Simulation summary

When KBr₂ (C2/m) is calculated with HSE06 (remark: doubtful: it includes the strain energy of another functional's geometry), the E_form is -1.30 eV/atom.
We ran HISS on LuCoH3 (Cmcm) and found that its density of states N(E) averaged over approximately EF ± 0.4 eV is 0.086 states/eV per atom.
We ran GGA-PBEsol on a (100)-oriented MnNiCu₂ surface (I4̄m2) (7.2 Å thick layer) and found that its E_vac − EF is 4.49 eV.
When the Nᵢ⁰ defect in Mg₃Pd₁₂Ga (P4/mmm) (supercell size: 32 atoms) is calculated with r²SCAN, the density of states N(E) averaged over approximately EF ± 0.4 eV is 0.700 states/eV per atom.
We ran PBEsol+D3(BJ) on B₅P₂AsBiSb (P1) and found that its hole effective mass (harmonic mean over directions) is 0.353 m₀ and its ΔH_mix relative to B₅P₂AsSb₂ (P1) and B₅P₂AsBi₂ (P1) is 0.098 meV atom⁻¹.
When a neutral Ti-on-Te antisite in Na2TiTeO6 (R-3) (40-atom cell, from the pure elements) is calculated with BEEF-vdW (remark: doubtful), the defect formation enthalpy ΔHf is -3.50 eV.
We ran MACE-MPA-0 (machine-learned potential) on the Y(Ga)⁰ defect in YPt₃Ga₄ (P4/mmm) (32-atom simulation cell, with respect to the elemental phases) and found that its defect formation enthalpy ΔHf is -0.51 eV.
When a (100)-oriented RbK₂OsO₄ surface (I4̄m2) (9.5 Å thick layer) is calculated with WC, the maximum site-projected spin moment is 0.780 μ_B.
When a 2D sheet of Nb₂Te (P4/nmm) (1 ML) is calculated with rev-vdW-DF2, the E_vac − EF is 4.02 eV.
When TaMn₂Ge (Fm3̄m) is calculated with r2SCAN+rVV10, the average volume per atom is 14.3 Å3/atom.
When the Ag(Ni) defect in Hf₂TiNi₄Si₄ (Immm) (1-in-12 replacement) is calculated with r²SCAN, the substitution energy is 2.30 eV.
We ran r2SCAN+SOC on Ag₂GaAl₄ (R3̄m) and found that its density of states N(E) averaged over approximately EF ± 0.4 eV is 0.295 states/eV per atom.
When the (110) surface of La2AsTe (P4/mmm) (6.3 Å film) is calculated with vdW-DF2, the E_vac − EF is 3.30 eV.
When Ta₂Nb₂Ru (C2/m) is calculated with HISS, the density of states N(E) averaged over approximately EF ± 0.4 eV is 0.463 states/eV per atom.
When ScPt₅Pd₂ (C2/m) is calculated with LDA, the density of states N(E) averaged over approximately EF ± 0.4 eV is 0.921 states/eV per atom.
We ran HSE06 on a (110)-oriented Sc₅RhPd₄ surface (P4/mmm) (9.2 Å thick layer) (remark: doubtful: the average over energy may be far from the value at the Fermi level itself, and can even change the other way) and found that its density of states N(E) averaged over approximately EF ± 0.2 eV is 0.432 states/eV per atom.
We ran GGA-PBEsol on BaSrIn2I6 (R3) and found that its elastic constant C33 is 13.89 GPa, its elastic constant C44 is 4.12 GPa, its highest Γ-point phonon frequency of the simulation cell is 116.8 1/cm, its polycrystalline Poisson's ratio ν (Hill average) is 0.412, its isotropic aggregate VP is 2.037 km/s and its speed of sound (shear waves, polycrystal) is 0.787 km/s.
We ran PBEsol+DMFT on Hf₂ZrNi (P4/mmm) and found that its largest local d moment surviving at long times in the paramagnet is 0.081 μ_B, its maximum short-time (τ = 0) d-shell moment is 1.041 μ_B and its m*/m_band is 1.079.
We ran r²SCAN on Mn substituting for Pt (site 1 of 4) in NbPt3 (P21/m) (8.33% Mn) and found that its density of states N(E) averaged over approximately EF ± 0.4 eV is 0.484 states/eV per atom, its near-EF spin polarization is -14.34 %, its net spin magnetic moment per cell is 3.35 μ_B and its maximum site-projected spin moment is 3.879 μ_B.
When ordered BeMg₂Te₁.₅SeS₀.₅ (Cm) is calculated with r²SCAN, the E_form is -1.01 eV/atom.
We ran PET-OMat-S (machine-learned potential) on Zr₄RuPt₃Ge₄ (Pm) and found that its E_form is -0.93 eV/atom.
We ran HSE06 on the Au(Ag) defect in K₃Ag₂F₇ (Ccce) (1-in-4 replacement) (remark: doubtful: it includes the strain energy of another functional's geometry) and found that its substitution energy is 0.07 eV.
When the Rb(Cs) defect in Cs₂Co₃S₄ (C2/m) (1-in-8 replacement) is calculated with PBEsol+DMFT, the largest local d moment surviving at long times in the paramagnet is 2.807 μ_B and the maximum short-time (τ = 0) d-shell moment is 2.845 μ_B.
When the Cuᵢ⁰ defect in Fr₂AgF₆ (Fm3̄m) (supercell size: 36 atoms) is calculated with r²SCAN (remark: doubtful: the average over energy may be far from the value at the Fermi level itself, and can even change the other way), the density of states N(E) averaged over approximately EF ± 0.4 eV is 0.105 states/eV per atom.
We ran HSE06 on the (100) surface of Ca2Pd2Bi (P4/mbm) (3.9 Å film) and found that its E_vac − EF is 2.90 eV.
When a (100)-oriented VGeSb surface (P4/nmm) (9.0 Å thick layer) is calculated with GGA-PBEsol, the mean NN distance is 2.613 Å, the slab thickness between the outermost nuclei is 7.418 Å and the minimum atomic pair distance r_min is 2.484 Å.
We ran r2SCAN+D3(BJ)-ATM on a neutral Sn interstitial in Ba2ZrSnO6 (P4/mmm) (30-atom cell) and found that its theoretical widest gap in the density of states around EF is 2.607 eV and its theoretical energy gap between occupied and unoccupied states is 2.607 eV. As measured, undoped BaZr0.5Sn0.5O3 (alloy, Pm-3m) has a band gap of 4.2 eV (UV-vis diffuse reflectance at room temperature).
We ran GGA-PBEsol on Y4ScGa3C4O4 (Pm) and found that its effective mass of electrons is 0.46 m₀.
When the Hg(Au) defect (next to 1 Au, 1 In and 6 Sn) in Au₂InSn₃ (P6̄m2) (1-in-12 replacement) is calculated with MACE-MPA-0 (machine-learned potential), the substitution energy is 0.69 eV.
When In2AlNAs2 (P3m1) is calculated with HSEsol, the theoretical bandgap is 0.00 eV.
When a (110)-oriented SrRh₂SiGe surface (P4/nmm) (4.2 Å thick layer) is calculated with GGA-PBEsol, the E_vac − EF is 3.66 eV.
We ran AM05 on the (010) surface of HfZr2TiN4 (C2/m) (4.7 Å film) (remark: doubtful: it includes the strain energy of another functional's geometry) and found that its γ_surf is 3.06 J m-2.